Simulation summary

compound & space group & case & experimental value & method & remark & result \\
\hline
tetragonal lanthanum copper oxysulfide & P4/nmm & neutral H at an interstitial site (H_i), cell size N_atoms = 32 & undoped LaCuOS (ZrCuSiAs type, P4/nmm): band gap = 3.1 eV & PBEsol & - & computed widest gap near the Fermi level 1.443 eV; computed gap between filled and empty levels 0.000 eV \\
rhombohedral lithium bismuthate(11-20) slab & R-3c & 8.1-Å-thick slab & - & PBEsol & - & mean distance to the nearest neighbour 1.961 Å; distance between the film's outermost nuclei 7.367 Å; shortest distance between two atoms 1.844 Å \\
ZrAs2 & Pnma & - & - & LDA & - & energy of formation -0.94 eV/atom \\
InGa2AlAs3N & Cm & - & - & PET-OMAD-S (machine-learned potential) & - & volume 20.6 Å³/atom \\
rhombohedral CdSnF6 & R-3 & neutral Cd on the Sn site (Cd_Sn), +1.2% biaxial strain in the (0001) plane, 32-atom supercell & - & PBEsol & - & computed widest gap near the Fermi level 3.197 eV; computed gap between filled and empty levels 0.000 eV \\
monoclinic Cd4Zn2TeS5 & C2 & - & - & Stillinger-Weber (force field) & - & transverse speed of sound in a polycrystal 2.744 km/s; elastic Debye temperature 312.7 K \\
CsAg2I3 & Cmcm & - & - & r2SCAN & - & computed widest gap near the Fermi level 2.860 eV; computed gap between filled and empty levels 2.860 eV \\
Ta6CN2 & P-31m & O substituting for N, 1 in 6 & - & PBE & - & lattice constant a 5.346 Å; lattice constant c 4.958 Å; mean distance from the doped site to its 6 nearest neighbours 2.207 Å; change in volume per atom 0.216 % \\
monoclinic manganese phosphorus trisulfide & C2/m & nanosheet, thickness of 2 layers & MnPS3 (layered MPS3 structure, C2/m): work function = 5.45 eV (few layers, 13 layers, (001) face, ARPES secondary electron cutoff) & rev-vdW-DF2 & not the ground state & work function 5.42 eV \\
Sn3GeTe4Se4 & - & nanosheet & - & HSEsol & doubtful: this k-mesh is coarse for a metal & work function 5.21 eV \\
monoclinic ordered Ge0.25Si0.75(100) slab & C2/m & d_slab = 19.0 Å, hydrogen termination & - & PBEsol & - & computed smallest direct gap 0.735 eV \\
GaAl3 & - & (100) film, about 13 Å thick ({211} on the underlying cubic axes), with In for the outermost Ga & - & vdW-DF-cx & - & density of states within about 0.2 eV of the Fermi level 0.423 states/eV per atom \\